With N12, we obtain for AgInZn (P4/nmm) a V/N of 18.6 Å^3/atom. With DFT (PBEsol), we obtain for Na4GaCl5 (C2/m) a one-third of the trace of the high-frequency dielectric tensor of 3.076 and a directionally averaged long-wavelength refractive index of 1.754. With DD-r2SCANH, we obtain for open-framework Si (Si24) (Cmcm) (-1% biaxial strain in the (010) plane) a calculated band-gap energy of 1.08 eV. As measured, unstrained Si (open-framework Si24, Cmcm) has a band gap of 1.3 eV (quasidirect). Calculations on AuGeNaSe₂ (P2/c) with MACE-MPA-0 (machine-learned potential) yield a V/N of 26.6 Å^3/atom. Calculations on Mg₈SSeTe₆ (Pm) (+2% [010] uniaxial strain) with r2SCAN+D3(BJ) yield an E_strain of 1.460 meV/atom and a tension-positive uniaxial stress of 0.756 GPa. Calculations on AgBr₃Sn (P1) (at the lattice parameters of AgSnCl₃) with HSE06 hybrid DFT yield a calculated minimum vertical band gap of 3.202 eV. Calculations on Se₂SnTe₂Zr (C2/m) with MS0 yield a density of states N(E) averaged over approximately EF ± 0.2 eV of 0.357 states/eV per atom. With HSE06 hybrid DFT, we obtain for MgO₄Se (I-4) a V/N of 19.2 Å^3/atom. With PET-OMat-S (machine-learned potential), we obtain for GePt₃Si₂ (Cm) a V/N of 16.6 Å^3/atom. With PET-OMat-S (machine-learned potential), we obtain for FeSi2 (P4/mmm) (-2.4% biaxial strain in the (001) plane) a V/N of 12.0 Å^3/atom. When unstrained FeSi2 (P4/mmm) is measured, the volume is 12.47 Å³/atom (diffraction). With PBEsol0, we obtain for AsCaLi (P-6m2) a calculated minimum vertical band gap of 2.658 eV. Calculations on BaGa₂ (I4₁/amd) with WC yield a formation enthalpy of -0.50 eV/atom. With DFT-LDA, we obtain for AsCa₂Mn₄N₂P (Amm2) (remark: not the ground state) a net magnetization of 0.47 μB/atom. With TPSS, we obtain for Li₅Ni (P-62m) (at the lattice parameters of Li₅Pd) a calculated band-gap energy of 0.00 eV. With r2SCAN meta-GGA, we obtain for GaMnNi₂ (P4/mmm) (at the lattice parameters of MnIr₂Ga) a lowest optical-branch frequency at the BZ center (negative for an imaginary mode) of 96.68 cm^-1. Calculations on CsCl-type AgLa (Pm-3m) with optB88-vdW yield a V/N of 27.6 Å^3/atom. When AgLa (Pm-3m) is measured, the volume is 26.58 Å³/atom (diffraction). With optPBE-vdW, we obtain for Co₂CuMnN (P4/mmm) a V/N of 10.8 Å^3/atom. With r2SCAN meta-GGA, we obtain for RbKCd2P2 (P-3m1) a reciprocal of the direction-averaged inverse hole effective mass of 0.135 m_0. Calculations on Cu2HfS3 (C2/m) with rev-vdW-DF2 yield a calculated minimum vertical band gap of 0.760 eV. With r2SCAN meta-GGA, we obtain for NbRhSb (F-43m) a V/N of 19.7 Å^3/atom. Calculations on KLiNaP (R3m) with DFT (PBEsol) yield a Voigt–Reuss–Hill shear modulus of 11.91 GPa, a Young's modulus E in the Hill approximation of 29.28 GPa, an elastic stiffness constant C11 of 52.64 GPa, an elastic stiffness constant C12 of 11.95 GPa, an elastic stiffness constant C13 of 5.94 GPa and an elastic stiffness constant C33 of 23.36 GPa. Calculations on BiCsNa₂ (Pmmn) (-1% [010] uniaxial strain) with HSE06 hybrid DFT yield a lowest optical-branch frequency at the BZ center (negative for an imaginary mode) of 37.04 cm^-1. With r2SCAN meta-GGA, we obtain for AuOSY (Cm) (remark: doubtful: the cell and its end members may not have kept one structure) a ΔE_mix vs. R-3m YAuO₂ and R-3m YAuS₂ of 35.18 meV/atom. With RPA@PBEsol, we obtain for Co₃Hf (Pm-3m) (remark: doubtful: it includes the strain energy of another functional's geometry) a formation enthalpy of -0.16 eV/atom. With SevenNet-0 (machine-learned potential), we obtain for TaSe2F (Imma) (remark: without LO-TO splitting) a highest Γ-point phonon frequency of 336 cm^-1. Calculations on In₂Si (I4/mcm) with r2SCAN meta-GGA yield a density of states N(E) averaged over approximately EF ± 0.2 eV of 0.381 states/eV per atom, an isotropically averaged Drude plasma energy of 8.842 eV, an ab-plane unscreened plasma frequency of 8.373 eV, an intraband plasma energy for polarisation parallel to the c axis of 9.712 eV, a ρ0λ averaged over transport directions of 8.175 10⁻¹⁶ Ω m² and an in-plane ρλ product of 8.893 10⁻¹⁶ Ω m². With r2SCAN meta-GGA, we obtain for β-O₃Te (pressurized to 8 GPa) (remark: without LO-TO splitting) a highest Γ-point phonon frequency of 890 cm^-1. Calculations on rhombohedral La2MnNiO6 (R-3) with HSE06 hybrid DFT yield a formation enthalpy of -2.69 eV/atom. Calculations on BaThF6 (Fm-3m) with r2SCAN+D3(BJ) yield a lowest optical-branch frequency at the BZ center (negative for an imaginary mode) of 19.09 cm^-1, a one-third of the trace of the high-frequency dielectric tensor of 1.793, a directionally averaged long-wavelength refractive index of 1.339 and a birefringence n∥ − n⊥ relative to the optic axis of 0.000. Calculations on AlH₆KLiNa (F-43m) with DFT (PBEsol) yield a total (electronic + ionic) dielectric constant of 11.6. Calculations on Cd₂SeTe₂Zn (I-4m2) (+3.6% [001]/[100] shear strain) with DFT-LDA yield an E_strain of 2.993 meV/atom and a shear stress of 0.920 GPa. With HSE06 hybrid DFT, we obtain for BiGa₂Ir₄Nb₄Sb (I-4) a V/N of 19.0 Å^3/atom.